With TPSS, we obtain for Ba2BiTaO6 (space group Pmm2) (+4.5% biaxial strain in the (100) plane) a calculated smallest direct gap of 2.181 eV. As measured, Ba2BiTaO6 (R-3) has a band gap of 3.2 eV (film, 40 nm, optical absorption).
Calculations on CuAu-ordered AlInAs2 (+0.8% uniaxial strain along [110]) with PET-OMAD-S (machine-learned potential) yield a lowest optical phonon at the zone centre (negative if imaginary) of 61.55 cm⁻¹.
Calculations on Ba2PbHfO6 (space group P4/mmm) with GGA-PBE yield a volume of 15.6 Å³/atom.
With GGA-PBEsol, we obtain for Cu (space group Fm-3m) a density of states within about 0.2 eV of the Fermi level of 0.297 states/eV per atom and a mean Fermi velocity of 10.87 10⁵ m/s.
With CHGNet 0.3.0 (machine-learned potential), we obtain for cubic perovskite lead metastannate (+1% uniaxial strain along [001]) an energy relative to the unstrained cell of 0.734 meV/atom and a uniaxial stress, positive in tension of 1.679 GPa.
Calculations on InGaNAs (space group R3m) (+2% biaxial strain in the (11-20) plane) with PET-OMat-S (machine-learned potential) yield an energy relative to the unstrained cell of 3.637 meV/atom and a mean in-plane stress, positive in tension of 1.371 GPa.
With GGA-PBEsol, we obtain for CoNiSi4 (space group R-3m) (-1% uniaxial strain along [11-20]) a calculated band gap of 0.00 eV.
With GGA-PBE, we obtain for HfZr5N6 (space group Pmmm) a density of states within about 0.4 eV of the Fermi level of 0.309 states/eV per atom.
Calculations on CdZnS2 (space group P-4m2) (-4.5% uniaxial strain along [100], other dimensions held) with GGA-PBE yield a calculated smallest direct gap of 1.336 eV.
Calculations on Al2SbBi (space group R3m) with PBEsol+D3 (remark: without LO-TO splitting) yield a top optical phonon of 323 cm-1.
Calculations on In2GaAlO6 (space group P-6m2) with GW (G0W0 from PBE) yield a calculated band gap of 3.07 eV.
Calculations on ZrSiSe (zirconium silicon selenide) (space group P4/nmm) (on the lattice of ZrSiS) with r2SCAN+rVV10 yield a calculated band gap of 0.00 eV.